First-principles data

With r²SCAN, we obtain for LiMgAlH6 in P321 a mean atomic volume of 8.8 Å³/atom.
Calculations on Hf4C2O in C2/m with the RPA on the bulk modulus (on r2SCAN's orbitals) yield a B<sub>RPA</sub> of 198 GPa.
Calculations on tetragonal PdO in P4<sub>2</sub>/mmc with HSE yield a computed energy gap of 0.90 eV. Experiment gives PdO (P42/mmc) a band gap of 1.0 eV.
With r²SCAN, we obtain for tetragonal Mg<sub>4</sub>PtCu in I422 a crystal density of 5.42 g cm⁻³, an energy relative to the most stable decomposition products of 23 meV/atom, a cohesive energy per atom of 3.16 eV per atom and a N(E<sub>F</sub>) of 0.36 per eV per atom.
Calculations on YBO3 in Pnma with DD-r2SCANH with spin-orbit coupling yield a computed energy gap of 8.05 eV.
Calculations on trigonal GaGeO<sub>3</sub> in P-31m with the RPA on the bulk modulus (on r2SCAN's orbitals) yield a B<sub>RPA</sub> of 142 GPa.
With r2SCAN+U+rVV10, we obtain for CuMnO2 in C2/m a mean atomic volume of 11.4 Å³/atom. Experiment gives it a volume of 11.38 Å³/atom (diffraction).
Calculations on the (010) surface plane of monoclinic Mg<sub>2</sub>Ni<sub>7</sub> in C2/m with r²SCAN yield a surface energy γ of 1.80 J/m2.
Calculations on the (10-14) surface plane of rhombohedral NbNi in R-3m with r²SCAN yield a vacuum work function of 4.29 eV.
Calculations on orthorhombic K<sub>2</sub>P<sub>2</sub>S<sub>6</sub> in Immm with diffusion Monte Carlo on cohesion (with LDA's fixed nodes, against r2SCAN+rVV10) yield a DMC correction to the cohesive energy of -0.16 eV per atom.
Calculations on zinc-blende AlP in F-43m with r²SCAN yield a mean atomic volume of 20.6 Å³/atom.
With r²SCAN, we obtain for monoclinic PbZrO<sub>4</sub> in P2/c a crystal density of 7.64 g cm⁻³, an energy relative to the most stable decomposition products of 35 meV/atom and a cohesive energy per atom of 5.63 eV per atom.
Calculations on tetragonal Al<sub>2</sub>GeSe in I-42d with r²SCAN yield a crystal density of 3.60 g cm⁻³, an energy relative to the most stable decomposition products of 13 meV/atom and a cohesive energy per atom of 3.83 eV per atom.
Calculations on rhombohedral NaSbSe<sub>2</sub> in R-3m with derived from diffusion Monte Carlo on cohesion (with LDA's fixed nodes) and from the RPA on formation and cohesion (on r2SCAN's orbitals) yield a RPA underbinding in the cohesive energy of 0.07 eV per atom.
With r2SCAN+rVV10, we obtain for Tl2GeAs2S6 in P-3 a net magnetization of 0.00 μ_B/atom.
With r2SCAN+rVV10, we obtain for cubic Sb<sub>4</sub>SiSe<sub>8</sub> in F-43m a mean atomic volume of 28.8 Å³/atom.